Computed values

DFT-HSE06 predicts that chalcopyrite silver thioaluminate (at 3 GPa) has an a-axis lattice constant of 5.670 Å, a lattice constant c of 10.20 Å, a mass density of 4.031 g/cc, a mean NN distance of 2.310 Å, a smallest first-neighbour distance of sulfur of 2.236 Å and a longest center-to-vertex distance in the S coordination polyhedron of 2.533 Å. Experimentally, AgAlS2 (chalcopyrite, I-42d) at ambient pressure has a = 5.707, c = 10.28 Å (298 K) and a density of 3.94 g/cm³. DFT-HSE06 gives Li6TaBiO8 in Fmm2 (-2% uniaxial strain along [010]) an a-axis lattice constant of 12.01 Å, a b-axis lattice constant of 11.90 Å, a lattice constant c of 8.628 Å, a mass density of 6.031 g/cc, a mean NN distance of 1.974 Å and a smallest first-neighbour distance of bismuth of 2.000 Å. DFT-r2SCAN predicts that Nb5Ir4Pd in P4/mmm has an a-axis lattice constant of 2.853 Å, a lattice constant c of 19.59 Å, a mass density of 13.96 g/cc and a mean NN distance of 2.792 Å. DFT-PBEsol gives zeta phase FeZn13 an a-axis lattice constant of 10.57 Å, a b-axis lattice constant of 7.434 Å, a lattice constant c of 4.982 Å, a mass density of 7.825 g/cc, a mean NN distance of 2.521 Å and a conventional unit-cell parameter β of 100.9 °. In the lab, FeZn13 (C2/m) shows a = 13.408, b = 7.605, c = 5.074 Å (X-ray diffraction, on the paper's own axes) and a density of 7.18 g/cm³ (monoclinic). DFT-r2SCAN predicts that ZrZnPbAl in Pmmm (-1.6% biaxial strain in the (001) plane) has an a-axis lattice constant of 4.115 Å, a b-axis lattice constant of 4.124 Å, a lattice constant c of 4.565 Å, a mass density of 8.376 g/cc, a mean NN distance of 2.913 Å and a smallest first-neighbour distance of lead of 2.913 Å. DFT-PBEsol gives H2CdF4 in C2/m (at 5 GPa) an a-axis lattice constant of 9.341 Å, a b-axis lattice constant of 3.825 Å, a lattice constant c of 3.792 Å, a mass density of 4.738 g/cc, a mean NN distance of 1.298 Å and a smallest first-neighbour distance of cadmium of 2.264 Å. DFT-r2SCAN gives Si2C3 in C2/m (+2% uniaxial strain along [100]) an a-axis lattice constant of 16.00 Å, a b-axis lattice constant of 3.014 Å, a lattice constant c of 4.361 Å, a mass density of 3.031 g/cc, a mean NN distance of 1.728 Å and a smallest first-neighbour distance of carbon of 1.603 Å. r²SCAN+D3(BJ) gives 1T-niobium(IV) selenide (-2.4% uniaxial strain along [11-20]) an a-axis lattice constant of 3.476 Å, a lattice constant c of 6.275 Å, a mass density of 6.443 g/cc, a mean NN distance of 2.590 Å, a smallest first-neighbour distance of niobium of 2.590 Å and a longest center-to-vertex distance in the Nb coordination polyhedron of 2.600 Å. When unstrained NbSe2 (CdI2 type, P-3m1) is measured, a = 3.53, c = 6.29 Å (listed with 1050 C). When unstrained NbSe2 (hexagonal, high-temperature form) is measured, the density is 6.46 g/cm³. r²SCAN+D3(BJ) predicts that ordered AlBr1.5I1.5 in P-6 (at 3 GPa) has an a-axis lattice constant of 6.791 Å, a lattice constant c of 6.348 Å, a mass density of 4.417 g/cc, a mean NN distance of 2.336 Å and an average Al-site bond length (3 nearest neighbors) of 2.336 Å. DFT-r2SCAN gives dicobalt boride in Fddd (spins ferromagnetic) an a-axis lattice constant of 4.074 Å, a b-axis lattice constant of 7.211 Å, a lattice constant c of 14.05 Å, a mass density of 8.281 g/cc and a mean NN distance of 2.103 Å. As measured, Co2B (I4/mcm) has a density of 8100 kg/m³, or 8.1 g/cm³. DFT-HSE06 predicts that Al8C2S7O in Cm (-0.75% biaxial strain in the (010) plane) has an a-axis lattice constant of 9.896 Å, a b-axis lattice constant of 6.698 Å, a lattice constant c of 10.01 Å, a mass density of 2.412 g/cc, a mean NN distance of 2.053 Å and a smallest first-neighbour distance of sulfur of 2.214 Å. DFT-r2SCAN predicts that tetragonal BaCoS2 has an a-axis lattice constant of 4.477 Å, a lattice constant c of 8.975 Å, a mass density of 4.808 g/cc and a mean NN distance of 2.526 Å. As measured, it has a = 4.568, c = 8.942 Å (diffraction). r²SCAN+D3(BJ) predicts that ordered Hf0.2Ti0.8S2 in P-3m1 (+1.5% biaxial strain in the (0001) plane) has an a-axis lattice constant of 3.506 Å, a lattice constant c of 28.38 Å, a mass density of 3.796 g/cc, a mean NN distance of 2.454 Å, a smallest first-neighbour distance of hafnium of 2.509 Å and a longest center-to-vertex distance in the Hf coordination polyhedron of 2.509 Å. DFT-PBEsol gives WNi7 in I4/mmm an a-axis lattice constant of 3.550 Å, a lattice constant c of 13.90 Å, a mass density of 11.27 g/cc and a mean NN distance of 2.457 Å. DFT-HSE06 gives Rb2TiWN4 in I-4 (+1% biaxial strain in the (001) plane) an a-axis lattice constant of 5.982 Å, a lattice constant c of 8.429 Å, a mass density of 5.050 g/cc, a mean NN distance of 2.186 Å, a smallest first-neighbour distance of tungsten of 1.853 Å and a longest center-to-vertex distance in the W coordination polyhedron of 1.853 Å. DFT-r2SCAN predicts that K3In2Br5 in I4/mmm has an a-axis lattice constant of 4.677 Å, a lattice constant c of 33.08 Å, a mass density of 3.426 g/cc, a mean NN distance of 3.300 Å, a smallest first-neighbour distance of indium of 3.304 Å and a longest center-to-vertex distance in the In coordination polyhedron of 3.330 Å. DFT-r2SCAN predicts that CdPt5Pd2 in I4/mmm has an a-axis lattice constant of 3.957 Å, a lattice constant c of 15.88 Å, a mass density of 17.37 g/cc, a mean NN distance of 2.763 Å, a smallest first-neighbour distance of palladium of 2.751 Å and a longest center-to-vertex distance in the Pd coordination polyhedron of 2.817 Å. r²SCAN+D3(BJ) gives Zr3SnSe6Te2 in P1 (at 1 GPa) an a-axis lattice constant of 6.672 Å, a b-axis lattice constant of 7.699 Å, a lattice constant c of 7.707 Å, a mass density of 5.731 g/cc, a mean NN distance of 2.692 Å and a smallest first-neighbour distance of selenium of 2.617 Å. DFT-r2SCAN gives Ca4SnTe5 in I4/mmm (at 6 GPa) an a-axis lattice constant of 4.347 Å, a lattice constant c of 30.82 Å, a mass density of 5.231 g/cc, a mean NN distance of 3.072 Å, a smallest first-neighbour distance of tellurium of 3.070 Å and a longest center-to-vertex distance in the Te coordination polyhedron of 3.092 Å. DFT-r2SCAN predicts that ordered Hf0.75Ti0.25O2 in R-3m has an a-axis lattice constant of 3.534 Å, a lattice constant c of 34.25 Å, a mass density of 9.565 g/cc and a mean NN distance of 2.126 Å. DFT-PBEsol predicts that Cd3Dy in I4/mmm (+1.2% uniaxial strain along [110]) has an a-axis lattice constant of 5.037 Å, a lattice constant c of 7.003 Å, a mass density of 9.341 g/cc, a mean NN distance of 3.067 Å, a smallest first-neighbour distance of dysprosium of 3.067 Å and a longest center-to-vertex distance in the Dy coordination polyhedron of 3.067 Å. DFT-r2SCAN gives ordered Sn0.125Ge0.8125Si0.0625 in P3m1 an a-axis lattice constant of 4.074 Å, a lattice constant c of 26.81 Å, a mass density of 5.212 g/cc, a mean NN distance of 2.472 Å, a smallest first-neighbour distance of silicon of 2.428 Å and a longest center-to-vertex distance in the Si coordination polyhedron of 2.469 Å. DFT-PBEsol gives Be5Fe in F-43m (no spin) an a-axis lattice constant of 5.772 Å, a mass density of 3.486 g/cc and a mean NN distance of 2.144 Å. In the lab, Be5Fe (UNi5 type, F-43m) shows a = 5.884 Å. In the lab, Be5Fe (phase not stated) shows a density of 3.289 g/cm³ (X-ray density). DFT-HSE06 gives SrMgSi in Pnma an a-axis lattice constant of 7.803 Å, a b-axis lattice constant of 4.587 Å, a lattice constant c of 8.466 Å, a mass density of 3.069 g/cc, a mean NN distance of 2.937 Å and a smallest first-neighbour distance of magnesium of 2.784 Å. DFT-r2SCAN gives ordered Ge0.125Si0.875 in Cm (+1.6% biaxial strain in the (010) plane) an a-axis lattice constant of 13.02 Å, a b-axis lattice constant of 3.840 Å, a lattice constant c of 6.798 Å, a mass density of 2.672 g/cc, a mean NN distance of 2.374 Å and a smallest first-neighbour distance of germanium of 2.398 Å. DFT-r2SCAN predicts that La2OsRhSi4 in Amm2 (+2% uniaxial strain along [100]) has an a-axis lattice constant of 4.216 Å, a b-axis lattice constant of 4.247 Å, a lattice constant c of 17.18 Å, a mass density of 7.376 g/cc, a mean NN distance of 2.604 Å and a smallest first-neighbour distance of osmium of 2.396 Å. DFT-r2SCAN predicts that Hf5ZrMnZn5 in Imm2 has an a-axis lattice constant of 4.624 Å, a b-axis lattice constant of 13.82 Å, a lattice constant c of 6.544 Å, a mass density of 10.85 g/cc and a mean NN distance of 2.783 Å. DFT-r2SCAN predicts that InGa2AlP2N2 in P2 (+1% uniaxial strain along [010]) has an a-axis lattice constant of 5.075 Å, a b-axis lattice constant of 5.094 Å, a lattice constant c of 5.088 Å, a mass density of 4.688 g/cc, a mean NN distance of 2.106 Å and a smallest first-neighbour distance of phosphorus of 2.296 Å. DFT-HSE06 gives K4WO5 in I4 an a-axis lattice constant of 8.053 Å, a lattice constant c of 5.579 Å, a mass density of 3.858 g/cc, a mean NN distance of 2.157 Å, a smallest first-neighbour distance of tungsten of 1.790 Å and a longest center-to-vertex distance in the W coordination polyhedron of 1.889 Å. DFT-PBEsol gives Ni3Pt4Cu in P4/mmm (+1% uniaxial strain along [001]) an a-axis lattice constant of 2.684 Å, a lattice constant c of 14.41 Å, a mass density of 16.31 g/cc, a mean NN distance of 2.609 Å, a smallest first-neighbour distance of platinum of 2.598 Å and a longest center-to-vertex distance in the Pt coordination polyhedron of 2.684 Å. r²SCAN+D3(BJ) gives BiSb3As4Se4 in Cm an a-axis lattice constant of 20.75 Å, a b-axis lattice constant of 5.595 Å, a lattice constant c of 5.762 Å, a mass density of 6.138 g/cc, a mean NN distance of 2.590 Å and a conventional unit-cell parameter β of 105.8 °. r²SCAN+D3(BJ) predicts that Ca4Se3 in R-3m has an a-axis lattice constant of 4.130 Å, a lattice constant c of 40.55 Å, a mass density of 3.303 g/cc and a mean NN distance of 2.939 Å.